DFT results

Within GGA-PBEsol, WTiC2 (P-6m2) is found to have a V/N of 11.7 Å3/atom. Within GGA-PBE, Ga replacing Zn in ordered Mg$_{0.75}$Zn$_{0.25}$O (Pm$\bar{3}$m) (1 of 4 replaced) (remark: doubtful) is found to have a total magnetic moment per cell of 0.327 μB and a maximum local spin moment of 0.049 μB. The (001) surface of MoSi2-type Au2Al (I4/mmm) (8.8 Å film) was studied in GGA-PBEsol, where its ⟨d$_{NN}$⟩ equals 2.715 Å, its film thickness t from the outermost nuclear positions equals 7.167 Å and its minimum interatomic distance equals 2.675 Å. A neutral Na interstitial in sodium cadmium sulfide (Na$_{2}$Cd$_{3}$S$_{4}$) (P$\bar{4}$3m) (36-atom cell, μ$_{i}$ = μ$_{i}$(pure element)) was studied in PET-MAD-S 1.6 (machine-learned potential), where its energy of formation equals -1.12 eV. The (110) surface of CsCl-type IrGa (Pm-3m) (10.8 Å film) was studied in r²SCAN (remark: doubtful: it includes the strain energy of another functional's geometry), where its surface energy per unit area equals 1.29 J/m2. The (100) facet of titanium vanadium oxide (TiVO$_{4}$) (Pmn2$_{1}$) (3.7-Å-thick slab) was studied in GGA-PBEsol, where its E$_{vac}$ − E$_{F}$ equals 4.58 eV. Within PET-OMAD-S (machine-learned potential), rock-salt RbH (Fm-3m) is found to have a V/N of 26.1 Å3/atom. Experiment gives RbH (Fm-3m) a volume of 27.35 Å³/atom (298 K, diffraction). Within LDA, Bi replacing Ge in Sn$_{2}$GeSTe$_{2}$ (P3m1) (1 of 4 replaced) (remark: doubtful: it includes the strain energy of another functional's geometry) is found to have a substitution energy of 0.38 eV. The (100) surface of Mn2GaSi (Pmn21) (7.7 Å film) was studied in LDA (remark: doubtful: it includes the strain energy of another functional's geometry), where its surface energy per unit area equals 1.93 J/m2. Within WC, CdInAlO4 (R3m) is found to have a computed min. direct gap of 0.959 eV. A free-standing 2D crystal of SnGeS$_{2}$Se$_{2}$ (P2/m) (2-layer stack) was studied in PBEsol+D3(BJ), where its ionization energy equals 5.76 eV. Cd replacing In in CuPt-ordered In$_{0.5}$Ga$_{0.5}$As (R3m) (1 of 7 replaced) was studied in MACE-MPA-0+D3(BJ) (machine-learned potential), where its substitution energy equals 0.27 eV. TiNbMoSi6 (P2) was studied in GGA-PBEsol, where its DOS within ~0.4 eV of E$_{F}$ equals 0.329 states/eV per atom. A free-standing 2D crystal of yttrium bismuth iodide (YBiI$_{6}$) (R3) (2-layer stack) was studied in PBE+D3(BJ), where its ionization energy equals 6.44 eV. Within PBE+D3(BJ), neutral Ga on the Te site in Ga$_{4}$TeSe$_{2}$S (P3m1) (cell size N$_{atoms}$ = 32) (remark: doubtful: the moment doesn't fit the electron count, so bands are partly filled on this k-mesh) is found to have a total magnetic moment per cell of 0.781 μB and a maximum local spin moment of 0.061 μB. Within r2SCAN+D3(BJ), a free-standing 2D crystal of BiSb$_{3}$Se$_{6}$ (Cm) (2-layer stack) is found to have an ionization energy of 5.48 eV. ordered Cs$_{0.5}$K$_{1.5}$Se$_{3}$ (Cm) was studied in PET-MAD-S 1.6 (machine-learned potential), where its heat of formation equals -0.97 eV atom⁻¹. Within GGA-PBEsol, Mo$_{2}$SbS$_{2}$ (P2$_{1}$/m) is found to have a DOS within ~0.4 eV of E$_{F}$ of 0.322 states/eV per atom. FeAs4 (C2/c) was studied in GGA-PBE (remark: doubtful: the gap is so narrow that the bands may be inverted), where its electron effective mass m* equals 0.51 m₀. Within GGA-PBEsol, ordered ZnSe$_{0.5}$Te$_{0.5}$ (P3m1) (remark: without LO-TO splitting) is found to have an ω$_{max}$(Γ) of 213 cm-1. Within LDA, Nb3Au2 (I4/mmm) (remark: doubtful: it includes the strain energy of another functional's geometry) is found to have a heat of formation of -0.20 eV atom⁻¹. Within revPBE+D3(BJ), the (100) facet of orthorhombic zinc germanium dinitride (Pna2$_{1}$) (10.9-Å-thick slab) is found to have an electron affinity (EA) of 4.26 eV. SnC (P63mc) was studied in GGA-PBEsol, where its a-axis lattice constant equals 3.555 Å and its lattice constant c equals 11.62 Å. ScInO3 (R32) was studied in GGA-PBE, where its V/N equals 12.5 Å3/atom.